Computed values

Q: What does r²SCAN+rVV10 give for post-perovskite PtCaO3?
A: The V/N is 11.3 Å3/atom.
Measurements on PtCaO3 (Cmcm) find a volume of 11.40 Å³/atom (diffraction).

Task: estimate the r²SCAN+rVV10 result for WSnO5 (P4/nmm).
Answer: V/N 13.6 Å3/atom

Task: estimate the r²SCAN result for ScBaF (P4mm).
Answer: V/N 30.3 Å3/atom

Q: What does r²SCAN give for MgCaGe (Pnma)?
A: The V/N is 23.1 Å3/atom.

Q: What does r²SCAN give for Ga2MoB (Cmcm)?
A: The V/N is 12.7 Å3/atom.

Task: estimate the r²SCAN+rVV10 result for Zn3Sb2 (trizinc diantimonide) (C2/c) (no spin).
Answer: V/N 23.8 Å3/atom

Q: What does r²SCAN+U give for RuCrSbO6 (P42nm)?
A: The V/N is 10.7 Å3/atom.

Q: What does HSE06 give for Ba2Fe6O11 (C2)?
A: The V/N is 15.5 Å3/atom.
Measurements on Ba2Fe6O11 (Pnnm) find a volume of 13.97 Å³/atom (diffraction).

Task: estimate the r²SCAN+rVV10 result for Ga2SiS5 (P2).
Answer: V/N 21.1 Å3/atom

Q: What does HSE06 give for Tc2Li2N3H (P63/mmc)?
A: The V/N is 8.9 Å3/atom.

Task: estimate the r²SCAN result for Nb2Ti3Sb (P-3m1).
Answer: V/N 18.2 Å3/atom

Q: What does r²SCAN give for Sn2ZnV2 (Pbcm)?
A: The V/N is 18.0 Å3/atom.

Q: What does r²SCAN give for InGeSi (P-3m1)?
A: The V/N is 23.6 Å3/atom.

Q: What does r²SCAN give for Bi2Cr2Ca (I4/mmm)?
A: The V/N is 25.0 Å3/atom.

Q: What does r²SCAN give for MnCoNaRbSe3 (C2/m)?
A: The V/N is 29.9 Å3/atom.

Task: estimate the r²SCAN result for Cu3Pd4Co (Im-3m).
Answer: V/N 13.3 Å3/atom

Q: What does r²SCAN+U give for CrNi2CuO6 (P-1)?
A: The V/N is 10.6 Å3/atom.

Task: estimate the r²SCAN result for Si3B4 (P2/m).
Answer: V/N 13.0 Å3/atom

Q: What does r²SCAN+rVV10 give for NbSe (niobium monoselenide) (P-1) (no spin)?
A: The V/N is 19.4 Å3/atom.

Q: What does r²SCAN+rVV10 give for InCu5Se4 (Pc)?
A: The V/N is 19.6 Å3/atom.

Task: estimate the r²SCAN result for OsRe4C (P-6m2).
Answer: V/N 13.0 Å3/atom

Q: What does r²SCAN+rVV10 give for BeS2C2N2 (P3m1)?
A: The V/N is 14.5 Å3/atom.

Q: What does PBEsol give for Ga3CoCr5 (I4mm)?
A: The V/N is 12.0 Å3/atom.

Task: estimate the r²SCAN result for Ca2Au2O3 (Pmma).
Answer: V/N 15.7 Å3/atom

Task: estimate the PBEsol result for YCr2Si2C (P4/mmm).
Answer: V/N 13.3 Å3/atom

Task: estimate the r²SCAN+rVV10 result for ZrYLiON2 (P3m1).
Answer: V/N 12.3 Å3/atom

Task: estimate the r²SCAN+rVV10 result for InZn2AgSe4 (P3m1).
Answer: V/N 22.5 Å3/atom

Q: What does r²SCAN give for CaC2 (P2)?
A: The V/N is 16.2 Å3/atom.
Measurements on CaC2 (P-1) find a volume of 16.32 Å³/atom (diffraction).

Task: estimate the SCAN result for TiMnO4 (I41md).
Answer: V/N 9.7 Å3/atom

Task: estimate the r²SCAN+U result for TiPdO3 (R-3).
Answer: V/N 11.3 Å3/atom

Task: estimate the r²SCAN result for NiVC (Pma2).
Answer: V/N 9.7 Å3/atom

Task: estimate the r²SCAN+rVV10 result for Bi3Ag3NiSc (Pmmn).
Answer: V/N 21.9 Å3/atom